According to DFT-PBE, Zr3NbTi4Si8 (space group Pmm2) (+1.6% biaxial strain in (001), no Poisson relaxation) has an average DOS within approximately ±0.4 eV of the Fermi level of 0.597 states/eV per atom, a strain energy of 8.298 meV atom⁻¹ and a half-trace of the in-plane stress tensor (compression negative) of 5.176 GPa.
At the MACE-MPA-0 (machine-learned potential) level, Cd5ZnS3Se3 (space group P3m1) shows an isotropic shear modulus μ (Hill approximation) of 14.95 GPa, a VRH Young's modulus of 40.53 GPa, a C11 of 71.48 GPa, a C12 of 36.00 GPa, a C13 of 31.26 GPa and a C33 of 81.43 GPa.
At the DFT-r2SCAN level, Ta2MoTiSi4 (space group Pmm2) shows a ρ of 8.364 g cm⁻³, a mean nearest-neighbor separation of 2.590 Å, an a-axis length of 2.994 Å, a unit cell dimension b of 7.905 Å, a lattice parameter c of 5.184 Å and a mean Mo-site bond distance (CN = 6) of 2.564 Å.
At the DFT-PBEsol level, Ni6GaAl (space group P4/mmm) (+3% biaxial strain in the (001) plane, other dimensions held) shows a mean nearest-neighbor separation of 2.529 Å, a shortest center-to-vertex distance in the Ga coordination polyhedron of 2.531 Å and a longest Ga–neighbour distance in the first coordination sphere of 2.566 Å.
At the DFT-r2SCAN level, ordered NaTa0.5Nb0.5O3 (space group Pmm2) (remark: doubtful) shows a conduction-band effective mass of 0.45 m0.
At the DFT-PBEsol level, BaPbTi2O6 (space group Pm) shows a heat of formation of -2.8 eV/atom.
At the DFT-PBEsol level, YSc3InN5 (space group Cm) (+2% biaxial strain in (010), no Poisson relaxation) shows a mean nearest-neighbor separation of 2.251 Å, a shortest center-to-vertex distance in the N coordination polyhedron of 2.203 Å and a longest N–neighbour distance in the first coordination sphere of 2.514 Å.
At the DFT-PBEsol level, a 2D form of SiSSe (at the lattice parameters of GeSSe) shows a theoretical energy band gap of 0.9 eV.
According to PBE+U, MnBSbO5 (space group P3121) has a largest single-site spin moment (m_max) of 4.650 Bohr magnetons.
According to DFT-PBEsol, ordered Hf0.5Zr0.5O2 (space group C2/m) (at the lattice parameters of HfTiO4) has a theoretical direct band gap of 4.987 eV.
According to DFT-PBEsol, Sr6SiN2S (space group P4/mmm) (remark: without LO-TO splitting) has a highest Γ-point phonon frequency of 439 1/cm.
According to DFT-r2SCAN, Ba2TiTaO6 (space group P4/mmm) (remark: doubtful) has an average DOS within approximately ±0.2 eV of the Fermi level of 0.217 states/eV per atom.
At the MACE-MPA-0+D3(BJ) (machine-learned potential) level, Sr2HfSnO6 (space group P4/m) (+2% biaxial strain in the (001) plane) shows an atomic volume of 14 Å3/atom.
At the GFN1-xTB (tight binding) level, NbMoS4 (space group R3m) shows an average DOS within approximately ±0.2 eV of the Fermi level of 0.746 states/eV per atom, an isotropic shear modulus μ (Hill approximation) of 19.71 GPa, a VRH Young's modulus of 52.56 GPa, a C11 of 131.9 GPa, a C12 of 41.36 GPa and a C13 of 12.77 GPa.
At the MACE-MPA-0 (machine-learned potential) level, θ-TaN (space group P-6m2) (+2.4% uniaxial strain along [1-100]) shows a strain energy of 10.28 meV atom⁻¹ and a σ (uniaxial, tension positive) of 12.81 GPa.
According to CHGNet 0.3.0+D3(BJ) (machine-learned potential), rock-salt LiCl (space group Fm-3m) (under an applied pressure of 3 GPa) has an atomic volume of 15 Å3/atom. In experiments on LiCl (Fm-3m) at ambient pressure, the volume is 17.00 Å³/atom (diffraction).
According to SevenNet-0 (machine-learned potential), ordered ZnIn0.5Al1.5O4 (space group R-3m) has a softest optical mode frequency at q = 0 (negative if unstable) of 123.6 1/cm.
At the DFT-PBE level, B20 CoSi (space group P213) (-1.5% biaxial strain in the (001) plane) shows an atomic volume of 11 Å3/atom.
At the PBE+D3(BJ) level, W3NbS8 (space group P-6m2) shows a heat of formation of -1.0 eV/atom.
At the DFT-PBEsol level, SiTe2 (space group I-42d) shows a softest optical mode frequency at q = 0 (negative if unstable) of 40.66 1/cm.
At the AM05 level, CrVO4-III (remark: not the ground state) shows a net magnetic moment μ of 0.5 μ_B/atom.
At the DFT-PBEsol level, K2PdO2 (space group Immm) shows an isotropic shear modulus μ (Hill approximation) of 14.98 GPa, a VRH Young's modulus of 41.32 GPa, a ν_VRH of 0.379, a longitudinal wave velocity of the polycrystalline aggregate of 4.246 km s⁻¹ and a transverse acoustic velocity vT in polycrystalline form of 1.875 km s⁻¹.
According to DFT-PBEsol, ordered ZnS0.5Se0.5 (space group P3m1) (under an applied pressure of 3 GPa) has an atomic volume of 20 Å3/atom.
At the DFT-PBEsol level, TaNbMo3 (space group Cm) (+2% [010] uniaxial strain, lateral dimensions fixed) shows a mean nearest-neighbor separation of 2.752 Å, a shortest center-to-vertex distance in the Ta coordination polyhedron of 2.769 Å and a longest Ta–neighbour distance in the first coordination sphere of 3.240 Å.